Calculated properties

According to LDA, ZrSi5N8 (I-4) has a theoretical bandgap of 3.12 eV. According to revPBE, GaAl3P3As (Pmm2) (on the lattice of InAl3P3As) has a theoretical bandgap of 1.68 eV. According to SCAN, HfCrN2 (P-3m1) has a theoretical bandgap of 0.00 eV. According to LDA, TiTa2Nb2Ru5 (P4/mmm) (at 2.5 GPa) has a theoretical bandgap of 0.00 eV. According to SCAN, body-centered cubic Ag has a theoretical bandgap of 0.00 eV. Experimentally, Ag (Fm-3m) has a band gap of 0 eV (a metal, no gap). According to HSE06, Ta2O5 (Pmmn) (+2.25% biaxial strain in the (001) plane) has a theoretical bandgap of 3.59 eV. Experimentally, unstrained Ta2O5 (phase not stated) has a band gap of 4.2 eV (300 K). According to HSE06, Nb2WO6 (P42/mnm) has a theoretical bandgap of 0.00 eV. According to PBEsol, Cu2GaAlTe4 (I-4) has a theoretical bandgap of 0.66 eV. In experiments on Cu2GaAlTe4 (alloy, I-42d), the band gap is 1.65 eV (film, optical absorption). At the B3LYP level, ordered Al0.75In0.25P (P-43m) shows a theoretical bandgap of 3.15 eV. According to PBEsol, TiTa2Nb2N5 (C2/m) (+2% biaxial strain in the (010) plane) has a theoretical bandgap of 0.00 eV. At the r2SCAN level, paraelectric PbBi2Nb2O9 (at 16 GPa) shows a theoretical bandgap of 1.67 eV. When PbBi2Nb2O9 (Cmc21) at ambient pressure is measured, the band gap is 2.88 eV. According to HSE06@PBE, SnGe3O8 (Immm) has a theoretical bandgap of 3.00 eV. According to HSE06@PBE, bismuthinite (Bi2S3) (on the lattice of Bi2Se3) has a theoretical bandgap of 2.01 eV. Measurements on unstrained Bi2S3 (orthorhombic, Pnma) find a band gap of 1.3 eV. According to PBE, NaSnSb (P4/nmm) has a theoretical bandgap of 0.00 eV. According to HSE03, ScNbZr2H6 (Amm2) (at 1.5 GPa) has a theoretical bandgap of 0.00 eV. At the rSCAN level, ReZn (Pm-3m) (on the lattice of MnZn) shows a theoretical bandgap of 0.00 eV.